Compound  Symmetry  Case  experiment  Method  Remark  E_vac − E_CBM [eV]
SnSi₂ (010) surface  Imm2, orthorhombic  hydrogen-terminated film, 18.4 Å thick  -  BLYP  -  3.71
BiSbSeS2  -  sheet  -  r²SCAN  doubtful  5.04
Y₂MgC₂ (112̄0) surface  P6̄m2, hexagonal  film 7.5 angstroms in thickness  -  r²SCAN  -  2.66
ZrSnS4  P2/m  sheet, 1 layer  -  r2SCAN+rVV10  -  6.27
Hg₂SeTe (112̄0) surface  R3m, rhombohedral  film 9.0 angstroms in thickness  -  HSEsol  -  4.40
zinc-blende boron monophosphide (110) surface  F4̄3m, cubic  film 9.6 angstroms in thickness  -  WC  -  4.92
wurtzite GaP  P63mc  (10-10) surface, 13.3 Å film  GaP (F-43m): electron affinity = 3.8 eV  revPBE  -  3.73
Ga₂NP (112̄0) surface  R3m, rhombohedral  film 3.6 angstroms in thickness  -  GGA-PBEsol  -  3.47
PtK₂Si₂ (112̄0) surface  P3̄m1, trigonal  film 8.6 angstroms in thickness  -  HSE  -  3.52
SnPbSTe (100) surface  Pmmn, orthorhombic  film 4.4 angstroms in thickness  -  r²SCAN  -  3.46
CdPbS₂ (101̄0) surface  R3̄m, rhombohedral  film 3.5 angstroms in thickness  -  SCAN  -  3.65
AlGa₄N₅ (100) surface  I4̄, tetragonal  film 14.1 angstroms in thickness  -  HSE06@PBE  -  5.55
ditantalum pentoxide (Ta₂O₅)  Cmmm, orthorhombic  (010) face, film 19.5 angstroms in thickness  Ta2O5 (phase not stated): electron affinity = 3.3 eV  r²SCAN  -  4.49
Cd5Se2Te3  Cm  (010) surface, 6.9 Å film  -  HSE  -  3.74
molybdite (molybdic anhydride)  -  isolated sheet, 2L  MoO3 (Pnma): electron affinity = 6.4 eV  r²SCAN  -  6.87
ferroelectric orthorhombic hafnium(IV) oxide (100) surface  -  film 10.4 angstroms in thickness  HfO2 (phase not stated): electron affinity = 2.7 eV  HSE06@PBE  -  2.51
matlockite-type BaFCl  P4/nmm  (100) surface, 6.5 Å film  -  GGA-PBEsol  -  1.14
WTaCO (112̄0) surface  P3m1, trigonal  film 6.1 angstroms in thickness  -  GGA-PBE  -  4.03
Zn₂SeTe (112̄0) surface  P3m1, trigonal  film 4.2 angstroms in thickness  -  HSE06@PBE  -  2.80
SnSi3  R3m  (11-20) surface, 4.1 Å film, hydrogen-capped  -  GGA-PBE  -  3.06
Sc₃BiSe₂Te₃S  -  isolated sheet  -  LDA  doubtful  5.28
AlGa₂As₃ (010) surface  Imm2, orthorhombic  film 18.3 angstroms in thickness  -  revTPSS  -  4.18
SrSbBr  Fdd2  (100) surface, 3.7 Å film  -  GGA-PBEsol  doubtful: the cells may differ in a second way, such as a distortion that only some of them made, so their differences needn't come from the stated change  3.00
BN  F-43m  (110) surface, 19.1 Å film  BN (cubic, F-43m): electron affinity = -0.3 eV  HSE06@PBE  -  3.60